orthorhombic MoW (Cmmm), -1.2% isotropic strain within the (001) plane | RPBE | volume: 16 Å3/atom
rhombohedral HgMgS₂ (R3m), -2.4% isotropic strain within the (0001) plane | DFT (PBEsol) | volume: 23 Å3/atom
orthorhombic CoMgO₂ (Pmn2₁), +2% isotropic strain within the (010) plane | rigid-ion Morse (force field) | volume: 12 Å3/atom
monoclinic Co₂PdPtSi₄ (Pm) | DFT (PBE) | volume: 13 Å3/atom
spinel ZnIn2O4 (Fd-3m) | PBE+D3 (remark: doubtful) | volume: 13 Å3/atom
omega-Ta | r2SCAN meta-GGA | volume: 18 Å3/atom; vs lab value: Ta (P-421m): volume 18.41 Å³/atom (diffraction)
tetragonal Ag₂NaPS₄ (I4̄2m) | DFT (PBEsol) | volume: 22 Å3/atom
Mn4N (Pm-3m), -1.2% biaxial strain in the (111) plane | DFT (PBEsol) | volume: 10 Å3/atom; vs lab value: unstrained Mn4N (Pm-3m): volume 11.57 Å³/atom (diffraction)
wurtzite GaN (P6₃mc), +1% isotropic strain within the (0001) plane | DFT (PBEsol) | volume: 12 Å3/atom; vs lab value: unstrained GaN (P63mc): volume 11.52 Å³/atom (diffraction)
hexagonal GaGd₃Ni₂Pd₆ (P6₃/mmc) | PBE+U | volume: 18 Å3/atom
orthorhombic NiPtSi₂ (Pmn2₁) | DFT (PBEsol) | volume: 13 Å3/atom
monoclinic HfS₇SeSn₃ (Pm), uniaxial strain ε = -1% along [100] | PBE+D3(BJ) | volume: 23 Å3/atom
monoclinic AlGa₂P₃ (Cm) | DFT (PBEsol) | volume: 20 Å3/atom
InGa2As3 (P63mc) | PBE+D3(BJ) | volume: 25 Å3/atom
diamond-cubic Ge (Fd-3m) | DFT (PBEsol) | volume: 23 Å3/atom; vs lab value: volume 22.64 Å³/atom (298 K, diffraction)
HfSeS (P-3m1), +1.5% biaxial strain in the (0001) plane | PET-MAD-S 1.6+D3(BJ) (machine-learned potential) | volume: 24 Å3/atom
tetragonal Se₃W (P4/ncc), -1.5% isotropic strain within the (001) plane | optB88-vdW | volume: 29 Å3/atom
orthorhombic CuMgP (Pnma) | SevenNet-l3i5 (machine-learned potential) | volume: 15 Å3/atom
tetragonal AsFeLi (P4/nmm) | SevenNet-l3i5 (machine-learned potential) (remark: doubtful: it relaxed to a cell whose proportions differ from the given one's by over 8%) | volume: 15 Å3/atom; vs lab value: volume 14.94 Å³/atom (100 K, diffraction)
rhombohedral O₆SiSnZn₂ (R3) | MACE-MPA-0 (machine-learned potential) | volume: 10 Å3/atom
tetragonal AsIn₂P (P4̄m2), uniaxial strain ε = +2% along [100] | PBE+D3(BJ) | volume: 27 Å3/atom
trigonal CHfNNb (P3m1) | PET-MAD-S 1.6 (machine-learned potential) | volume: 11 Å3/atom
tetragonal CoFe₂Ni (P4/mmm), uniaxial strain ε = +0.5% along [001] | PET-OMat-S (machine-learned potential) | volume: 11 Å3/atom
tetragonal BaTiO3 (P4mm) | WC | volume: 13 Å3/atom; vs lab value: volume 12.86 Å³/atom (diffraction)
spinel MnS₄Sc₂, uniaxial strain ε = -1.6% along [001] | DFT (PBE) | volume: 21 Å3/atom; vs lab value: unstrained MnS4Sc2 (Fd-3m): volume 21.30 Å³/atom (diffraction)
cubic AgNi₂Sn (Fm3̄m), +0.8% isotropic strain within the (111) plane | DFT (PBE) | volume: 15 Å3/atom
W2MoSi6 (C222) | CHGNet 0.3.0 (machine-learned potential) | volume: 14 Å3/atom
In2AsSb (R3m) | r2SCAN meta-GGA | volume: 32 Å3/atom
orthorhombic AlGa₂InSb₄ (Pmm2) | DFT (PBE) | volume: 32 Å3/atom
hexagonal CaHgOS (P6₃mc) | DFT (PBEsol) | volume: 19 Å3/atom
orthorhombic FNbSe₂ (Amm2), pressure: 6 GPa | DFT (PBEsol) | volume: 24 Å3/atom
tetragonal BiO₂ (P4₂/mnm), pressure: 2 GPa | r2SCAN meta-GGA | volume: 15 Å3/atom; vs lab value: BiO2 (P21/m) at ambient pressure: volume 23.80 Å³/atom (298 K, diffraction)